Computed values

Calculations on SnGe$_{2}$SiO$_{8}$ in #12 (ε$_{biax}$ = +0.5% in the (001) plane) with PBEsol yield an atomic volume of 9.7 Å3/atom.

With PET-OMAD-S (machine-learned potential), we obtain for Ga$_{6}$PN$_{5}$ in #157 an atomic volume of 12.6 Å3/atom.

Calculations on platinum dialuminide in #139 with PET-OMat-S (machine-learned potential) yield an atomic volume of 15.3 Å3/atom. Measurements on PtAl2 (Fm-3m) find a volume of 17.20 Å³/atom (diffraction).

Calculations on Al$_{2}$GaIn$_{4}$P$_{7}$ in #160 with SevenNet-0+D3(BJ) (machine-learned potential) yield an elastic stiffness coefficient c$_{44}$ of 22.54 GPa.